Simulation summary

Tl2CdSnSe4 (I-42m, tetragonal) | r2SCAN0 | calculated band gap 2.1 eV [measured: band gap = 1.32 eV (300 K, optical absorption)]
LiV3O8 (P2_1/m, monoclinic) | SCAN | V/N 11 Å3/atom [measured: volume = 11.48 Å³/atom (diffraction)]
A15 Nb3Ge | r2SCAN meta-GGA | unit cell dimension a 5.147 Å [measured: a = 5.167 Å (Cr3Si type, Ge-rich limit of homogeneity range)]
Na3MoO4Cl (P4/nmm) | r2SCAN meta-GGA | unit cell dimension a 7.440 Å | c-axis lattice parameter 5.291 Å [measured: a = 7.494, c = 5.341 Å (296 K, diffraction)]
LaAu (Pnma, orthorhombic) | HSE06 hybrid DFT | E_f -0.8 eV/atom
BaMnF4 (Cmc2_1, orthorhombic) | PBE0, Reuss's bound, as under hydrostatic pressure | bulk modulus B 54 GPa
sellaite (MgF2), on the r2SCAN structure | G0W0 from r2SCAN | calculated band gap 12.5 eV [measured: band gap = 12.0 eV]
Sn4As3 (R-3m, rhombohedral) | revPBE+D3 (remark: the same as without the splitting, since it is a metal in revPBE+D3) | highest Γ-point phonon frequency including LO-TO splitting 170 cm^-1
alpha-GaTe | PBE0 (remark: the highest polar mode's) | zone-center TO phonon frequency 276 cm^-1
gamma-CuI (F-43m, cubic) | HSE06 hybrid DFT (remark: of the electrons alone, at long wavelengths) | index of refraction 2.22 | birefringence Δn 0.000 [measured: refractive index = 2.346 (marshite, at 589 nm, natural crystal)]
NbCo3 (P6_3mc, hexagonal) | revPBE+D3 | Nb spin magnetic moment ms 0.22 Bohr magnetons | Co spin magnetic moment ms 1.40 Bohr magnetons
CaB6 (Pm-3m) | HSE06 hybrid DFT | calculated band gap 0.4 eV [measured: band gap = 1.15 eV (cubic hexaboride, single crystal, ARPES combined with RIXS and x-ray absorption)]
AlN | RPBE | calculated band gap 3.9 eV [measured: band gap = 6.19 eV (7 K)]
CsGdCdSe3 (Cmcm) | DFT (PBE) | unit cell dimension a 4.343 Å | unit cell dimension b 16.337 Å | c-axis lattice parameter 11.289 Å [measured: a = 4.278, b = 15.832, c = 11.155 Å (153 K, diffraction, on the paper's own axes)]
IrSn2 (Fm-3m) | PET-MAD (a learned potential that was trained on r2SCAN), at its own relaxed structure and not DFT's | V/N 22 Å3/atom [measured: volume = 21.22 Å³/atom (diffraction)]
cubic GaN | PBE0 | highest Γ-point phonon frequency including LO-TO splitting 751 cm^-1 | LO phonon frequency at Γ 751 cm^-1 [measured: zone-centre LO phonon = 92.1 meV (zinc blende, single crystal, 300 K)]
rock-salt LiH | r2SCAN+D4 | V/N 8 Å3/atom [measured: volume = 8.16 Å³/atom (diffraction)]
rock-salt HfC (Fm-3m, cubic) | vdW-DF2 | E_f -0.8 eV/atom [measured: formation enthalpy = -208 kJ/mol (298 K)]
CdI2-type CoBr2 | LAK | bulk modulus B 24 GPa [measured: bulk modulus = 24.9 GPa]
CeRhAs (Pnma, orthorhombic) | DFT (PBEsol) | E_f -1.1 eV/atom
1T-ZrS2 (P-3m1) | revPBE (remark: it relaxed far from the starting structure; the highest of several in any direction) | LO phonon frequency at Γ 329 cm^-1
cubic Sc2O3 | r2SCAN+rVV10 | unit cell dimension a 9.814 Å [measured: a = 9.845 Å (cubic)]
zinc-blende AlP (F-43m, cubic), on the r2SCAN structure | diffusion Monte Carlo | cohesive energy 4.19 eV/atom [measured: cohesive energy = 4.26 eV per atom]
kyawthuite (BiSbO4) (C2/c) | r2SCANh | unit cell dimension a 12.029 Å | unit cell dimension b 4.897 Å | c-axis lattice parameter 5.487 Å | unit-cell angle β 104.84 degrees [measured: b = 4.889 Å (powder XRD, on the paper's own axes)]
Hf5Sn3 (P6_3/mcm, hexagonal) | BLYP | V/N 23 Å3/atom [measured: volume = 21.79 Å³/atom (diffraction)]
CsSmGeSe4 (P2_12_12_1, orthorhombic) | PBE0 | E_f -1.3 eV/atom
CdI2-type TiCl2 (P-3m1) | vdW-DF2 (remark: it relaxed far from the starting structure; in its own antiferromagnetic order) | net magnetization 0.0 μB per atom
SrIn2As2 (P6_3/mmc, hexagonal) | LAK | E_f -0.8 eV/atom
orthorhombic CuGeO3 (Pmma) | B3LYP | E_f -1.4 eV/atom
NaI (Fm-3m, cubic) | r2SCAN+rVV10 | zone-center TO phonon frequency 126 cm^-1 [measured: zone-centre TO phonon = 117 cm⁻¹ (infrared reflectivity oscillator fit)]
Ti2InC (P6_3/mmc, hexagonal) | revPBE+D3 | unit cell dimension a 3.090 Å | c-axis lattice parameter 13.927 Å [measured: a = 3.13, c = 14.06 Å (MAX phase)]
CsCl-type CsI (Pm-3m, cubic) | r2SCANh | calculated minimum direct band gap 5.13 eV [measured: band gap = 6.4 eV (B2 (CsCl type), at zero pressure)]